DFT results

According to rev-vdW-DF2, AlBNSb (P-6m2) has a volume of 17.7 Å³ per atom.

According to revPBE+D3, w-BN (P6₃mc, no. 186) (+2.4% biaxial strain in the (0001) plane) has an energy relative to the unstrained cell of 22.34 meV/atom and a mean in-plane stress, positive in tension of 24.03 GPa.

According to DFT-PBE, AlRu (Pm3̄m, no. 221) (on the lattice of CoAl) has an elastic constant C44 of 202.9 GPa, a Poisson's ratio (Hill average) of 0.305, a longitudinal speed of sound in a polycrystal of 8.171 km/s, a transverse speed of sound in a polycrystal of 4.329 km/s and an elastic Debye temperature of 636.3 K.

At the DFT-PBEsol level, Hf₂N₃Nb (P3̄m1, no. 164) (+3% uniaxial strain along [0001]) shows a theoretical band gap of 0.00 eV.

According to PET-MAD-S 1.6 (machine-learned potential), BeCGeTe (I2₁2₁2₁, no. 24) (+1.5% biaxial strain in the (010) plane) has a volume of 17.0 Å³ per atom.

According to DFT-PBE, BaO₆SrTi₂ (Amm2, no. 38) (+1.5% biaxial strain in the (001) plane) has a theoretical band gap of 2.17 eV. When Ba0.5Sr0.5TiO3 (alloy, Pm-3m) is measured, the optical gap is 3.05 eV (film, spin-coated at 5500 rpm on Si(100), annealed 850 C, reflectance Tauc plot).

At the DFT-PBEsol level, Au2ZnGeS4 (I-42m) shows a formation energy of -0.23 eV per atom.

At the MACE-MPA-0 (machine-learned potential) level, TaNb2N3 (Amm2) shows a volume of 10.9 Å³ per atom.

At the DFT-PBE level, CoRh (P6̄m2, no. 187) shows a magnetic moment of 1.24 μB per atom.

According to GFN1-xTB (tight binding), S₄TiZr (P4̄m2, no. 115) (at 8 GPa) has a theoretical band gap of 0.00 eV.

At the DFT-PBE level, GaInP₂ (P3m1, no. 156) shows a formation energy of -0.29 eV per atom.

At the SevenNet-0 (machine-learned potential) level, gray tin (Sn) shows a volume of 36.6 Å³ per atom. As measured, it has a volume of 34.19 Å³/atom (diffraction).

At the DFT-PBE level, InK₂Tl (F4̄3m, no. 216) (-0.8% uniaxial strain along [110]) shows a theoretical band gap of 0.00 eV.

According to DFT-PBE, AgOsS₃ (R3c, no. 161) (-1% biaxial strain in the (0001) plane) has a strain normal to the (0001) plane of 1.722 %.

According to DFT-PBE, FeInO₃ (R32, no. 155) (remark: not the ground state; doubtful: the gap is so narrow that the bands may be inverted) has an electron effective mass of 2.64 electron masses.

According to DFT-r2SCAN, arsenopyrite (AsFeS) (-1.5% biaxial strain in the (001) plane) (remark: doubtful) has a hole mass (harmonic mean over directions) of 1.506 m_e.